{"formula": "tetragonal zirconium nickel silicide (ZrNi2Si2)", "sg": "#139", "case": "Si-site Sn (SnSi), 1 in 10", "xc": "HSE03", "density of states within about 0.4 eV of the Fermi energy [states/eV per atom]": 0.408}
{"formula": "barium molybdenum fluoride (BaMoF6)", "case": "(11-20)-oriented slab, about 11 Å thick (on the ordered crystal's own axes), with Br for the outermost F", "xc": "DFT (r2SCAN)", "computed VBM–CBM gap [eV]": 0.00}
{"formula": "monoclinic Sc4GeAs2Se", "sg": "#10", "case": "Sc-site Ti (TiSc) (next to 3 As, 1 Ge and 2 Se), 25% Ti", "xc": "HSE12s", "density of states within about 0.4 eV of the Fermi energy [states/eV per atom]": 0.259}
{"formula": "tetragonal Ag8Al intermetallic", "sg": "#139", "xc": "vdW-DF2", "density of states within about 0.4 eV of the Fermi energy [states/eV per atom]": 0.298}
{"formula": "monoclinic In2Te5 (diindium pentatelluride)", "sg": "#12", "case": "2D form, 2 layers", "xc": "HISS", "electron affinity (EA) [eV]": 3.86}
{"formula": "tetragonal scandium aluminum germanide (ScAlGe)", "sg": "#139", "case": "Ge-site Pb (PbGe), 1 in 10", "xc": "BEEF-vdW", "density of states within about 0.4 eV of the Fermi energy [states/eV per atom]": 0.413}
{"formula": "tetragonal Fr2WOCl5", "sg": "#107", "case": "(100) surface, 3.6 Å film", "xc": "DFT (PBEsol)", "density of states within about 0.2 eV of the Fermi energy [states/eV per atom]": 0.534}
{"formula": "cubic ordered FrCl0.25Br0.75", "sg": "#221", "case": "neutral Fr vacancy (VFr) (next to 6 Br), 32-atom cell", "xc": "DFT (PBEsol)", "computed largest eigenvalue gap in the neighborhood of the Fermi level [eV]": 3.969, "computed E_gap (HOMO-LUMO) [eV]": 0.000}
{"formula": "orthorhombic Cu2HgSiS4", "sg": "#31", "case": "Cu-site Fe (FeCu), 1 in 8", "xc": "DFT (r2SCAN)", "a-axis length [Å]": 7.632, "b [Å]": 6.455, "lattice constant c [Å]": 6.273, "average of the 4 shortest interatomic distances from the doping site [Å]": 2.317, "relative change in volume per atom [%]": 0.533}
{"formula": "orthorhombic Y4Au3Al intermetallic", "sg": "#25", "case": "Au-site In (InAu) (site 1 of 3), 1 in 12", "xc": "DFT (r2SCAN)", "a-axis length [Å]": 3.796, "b [Å]": 4.572, "lattice constant c [Å]": 11.21, "average of the 9 shortest interatomic distances from the doping site [Å]": 3.132, "relative change in volume per atom [%]": 0.942}
{"formula": "cubic Ni2B (dinickel boride)", "sg": "#225", "case": "(111) surface, 8.3 Å film", "xc": "hybrid DFT (HSE06)", "remark": "doubtful: it includes the strain energy of another functional's geometry", "surface energy per unit area [J/m2]": 1.70}
{"formula": "SnSb3", "sg": "Pmm2", "case": "Bi substituting for Sb (next to 2 Sb and 4 Sn), 1 in 24", "xc": "DFT (PBEsol)", "density of states within about 0.4 eV of the Fermi energy [states/eV per atom]": 0.482}
{"formula": "triclinic VNCl4", "sg": "#2", "case": "neutral N vacancy (Vac_N), 36-atom cell", "xc": "rVV10", "computed E_gap (HOMO-LUMO) [eV]": 0.331}
{"formula": "monoclinic B4NP2As", "sg": "#8", "case": "(010) surface, 6.1 Å film", "xc": "DFT-LDA", "remark": "doubtful: it includes the strain energy of another functional's geometry", "surface energy per unit area [J/m2]": 0.80}
{"formula": "BiSbAs2", "sg": "Pm", "xc": "vdW-DF2", "density of states within about 0.4 eV of the Fermi energy [states/eV per atom]": 0.138}
{"formula": "orthorhombic Ba3Sr2Ca intermetallic", "sg": "#65", "case": "(100) surface, 9.9 Å film", "xc": "DFT (r2SCAN)", "E_vac − E_F [eV]": 2.42}
{"formula": "rock-salt aluminum arsenide", "sg": "#225", "xc": "SevenNet-0 (machine-learned potential)", "atomic volume [Å³/atom]": 18.6, "lab value": "AlAs (F-43m): volume = 22.67 Å³/atom (diffraction)"}
{"formula": "rhombohedral PbSnO3 (lead metastannate)", "sg": "#148", "case": "(11-20) surface, 5.5 Å film", "xc": "HSE12s+SOC", "ionization energy [eV]": 7.08}
{"formula": "rhombohedral zirconium molybdenum carbide (Zr2Mo2C3)", "sg": "#160", "xc": "vdW-DF3-opt1", "remark": "doubtful: it includes the strain energy of another functional's geometry", "ΔE_f [eV/atom]": -0.44}
{"formula": "SrY2Te4", "sg": "P2/m", "case": "neutral H interstitial, 28-atom cell, from the pure elements", "xc": "DFT (PBEsol)", "ΔE_f [eV]": 1.17}
{"formula": "rhombohedral iron tin germanide (Fe3SnGe)", "sg": "#166", "case": "(10-11) surface, 4.2 Å film", "xc": "DFT (r2SCAN)", "net spin moment [Bohr magnetons per atom]": 1.60}
{"formula": "orthorhombic Rb2KOCl", "sg": "#63", "case": "(110) surface, 11.8 Å film", "xc": "HSE12s", "electron affinity (EA) [eV]": 0.95}
{"formula": "rhombohedral ordered Hg0.5Zn0.5O", "sg": "#166", "case": "(11-20) surface, 9.6 Å film", "xc": "SevenNet-0+D3(BJ) (machine-learned potential)", "surface energy per unit area [J/m2]": 0.62}
{"formula": "tetragonal Cs2PdCl4 (cesium tetrachloropalladate(II))", "sg": "#123", "case": "Cs-site Rb (RbCs), 12.5% Rb", "xc": "r2SCANh", "computed largest eigenvalue gap in the neighborhood of the Fermi level [eV]": 2.953, "computed E_gap (HOMO-LUMO) [eV]": 2.953}
{"formula": "hexagonal zirconium tantalum aluminum carbide (ZrTaAlC)", "sg": "#186", "case": "(10-10) surface, 10.9 Å film", "xc": "DFT (r2SCAN)", "average nearest-neighbor distance [Å]": 2.338, "film thickness (nucleus to nucleus) [Å]": 9.688, "closest atom–atom distance [Å]": 2.107}
{"formula": "monoclinic ThBrCl", "sg": "#11", "case": "Br-site Se (SeBr), 1 in 8", "xc": "MACE-MPA-0 (machine-learned potential)", "remark": "doubtful: it includes the strain energy of another functional's geometry", "substitution energy E_sub [eV]": 0.53}
{"formula": "orthorhombic copper aluminum titanium sulfide (CuAlTiS4)", "sg": "#74", "xc": "DFT-LDA", "density of states within about 0.4 eV of the Fermi energy [states/eV per atom]": 0.234}
{"formula": "monoclinic W2S2SeTe", "sg": "#8", "case": "2D form, 2 layers", "xc": "MS-B86bl", "electron effective mass m* [m_e]": 0.43}
{"formula": "trigonal HfPtSe2Te2", "sg": "#164", "case": "Te-site Bi (BiTe), 1 in 8", "xc": "HSEsol", "density of states within about 0.4 eV of the Fermi energy [states/eV per atom]": 0.173}
{"formula": "orthorhombic scandium gallium oxide (Sc3GaO)", "sg": "#63", "case": "(110) surface, 6.4 Å film", "xc": "DFT (PBEsol)", "E_vac − E_F [eV]": 3.16}
{"formula": "tetragonal ordered Mg0.5Hg0.5Te", "sg": "#122", "case": "(110) surface, 13.7 Å film", "xc": "DFT (r2SCAN)", "computed VBM–CBM gap [eV]": 1.66}
{"formula": "trigonal magnesium cadmium mercury telluride (MgCd2HgTe4)", "sg": "#156", "case": "neutral Mg vacancy (VMg), 32-atom cell", "xc": "DFT (r2SCAN)", "remark": "doubtful", "total spin moment per cell [μB]": 0.459, "max. atomic spin moment m_s [μB]": 0.063}